Simulation summary

Crystal  Symmetry  Case  Method  Volume [Å³ per atom]  measured
ordered Cs0.5Rb0.5Te  Pmc21  (001)-plane biaxial strain: +1%  HSE06  44.8  -
GePd  P213  -  HSE12s  15.5  GePd (Pnma): volume 15.75 Å³/atom (diffraction)
Co2N  Pnnm  (001)-plane biaxial strain: +1.6%  HSE06  8.8  unstrained Co2N (Pnnm): volume 9.52 Å³/atom (diffraction)
GaN  Cmc21  -  r²SCAN  11.4  GaN (P63mc): volume 11.52 Å³/atom (diffraction)
Mg3Zn2S3Se2  R3m  at 2 GPa  PBEsol  21.8  -
BeCd3Te4  P-43m  -  SevenNet-l3i5 (machine-learned potential)  32.8  -
Ni2P2Zr  I4/mmm  (100)-plane biaxial strain: -1%  CHGNet 0.3.0 (machine-learned potential)  13.1  -
PtAg3  Pm-3m  -  LDA  15.6  -